Within PBEsol, magnetite (Fe3O4) (Fd-3m) (remark: doubtful; without LO-TO splitting) is found to have a highest optical phonon frequency at Γ of 625 cm^-1. When Fe3O4 (Fd-3m) is measured, the highest zone-centre phonon is 668 cm⁻¹ (cubic inverse spinel, single crystal, Raman spectroscopy).
AgAlB4 (P6/mmm) was studied in MACE-MPA-0 (machine-learned potential) (remark: without LO-TO splitting), where its highest optical phonon frequency at Γ equals 663 cm^-1.
Within r2SCAN, AuHg2GaTe4 (I-42m, tetragonal) (remark: without LO-TO splitting) is found to have a highest optical phonon frequency at Γ of 187 cm^-1.
Within r2SCAN, scheelite-type barium tungsten oxide (shear strain of +1.2% between the [110] and [001] directions) (remark: without LO-TO splitting) is found to have a highest optical phonon frequency at Γ of 938 cm^-1. Experiment gives unstrained BaWO4 (scheelite, I41/a) a highest zone-centre phonon of 926 cm⁻¹ (single crystal, 300 K, Raman scattering).